DFT results

* HfS2Se2Sn (P3m1), sulfur-site fluorine (next to 3 Hf), 1 in 8: LDA (remark: doubtful) total magnetic moment per cell 0.012 Bohr magnetons, largest local magnetic moment (spin contribution) 0.002 Bohr magnetons
* CuPd3Si2Zr3 (P-62m): LDA (remark: doubtful: it includes the strain energy of another functional's geometry) enthalpy of formation -0.87 eV atom⁻¹
* WMoS3Se (Cm), neutral Mo vacancy, 36-atom cell, from the pure elements: PBE+D3(BJ) formation energy 6.49 eV
* fcc Th, (110) slab, 10.5 Å film: PET-OMat-S (machine-learned potential) surface energy per unit area 1.13 J/m²
* karrooite (MgO5Ti2) (Cmcm): LDA enthalpy of formation -3.41 eV atom⁻¹; vs experiment: formation enthalpy -2509 kJ/mol (298 K, NIST-JANAF thermochemical tables)
* SbScSe2Te (R3m), neutral selenium on the tellurium site (next to 3 Sb), 30-atom cell: PBE+D3(BJ) mean radial shift ⟨Δr⟩ of the defect's first neighbours (negative if inward) -0.041 Å, largest displacement of a host atom 0.042 Å
* Al3As2Sb (P3m1), (11-20) slab, 10.3 Å film: HSE06 computed smallest valence-to-conduction band gap at the same k-point 1.488 eV
* InGaSb2 (P3m1): PBEsol cell volume per atom 31.4 A^3/atom
* MoSSe (Cm), two-dimensional (2D) nanosheet, 1 layer: MACE-MPA-0+D3(BJ) (machine-learned potential) cleavage energy Ecl 0.54 J/m²
* galena (PbS) (Fm-3m), P substituting for S, 1 in 16: r2SCAN substitution energy 2.02 eV
* tetragonal BaO2, (001) slab, 3.4 Å film: HSE06@PBE computed smallest valence-to-conduction band gap at the same k-point 4.600 eV
* ZnSiN2 (P3m1): PET-MAD-S 1.6+D3(BJ) (machine-learned potential) stiffness matrix element C44 83.27 GPa
* RbZn4As3 (P4/mmm), Cs substituting for Rb, 1 in 4: r2SCAN a 4.158 Å, c-axis length 10.48 Å, average distance from the dopant site to its 20 nearest neighbors 3.974 Å, volume change per atom 1.198 %
* AsGa2P (P3m1): PBEsol cell volume per atom 21.3 A^3/atom
* InMnO8V2 (C2/m): r2SCAN (remark: doubtful: the run may have ended in a false, metastable or unconverged electronic or spin state) total magnetic moment per atom 0.20 Bohr magnetons per atom
* w-BN (P6_3mc), neutral boron monovacancy, under +2.4% of biaxial strain in the (0001) plane, 48-atom cell, B-rich: LDA (remark: doubtful: it includes the strain energy of another functional's geometry) formation energy 8.51 eV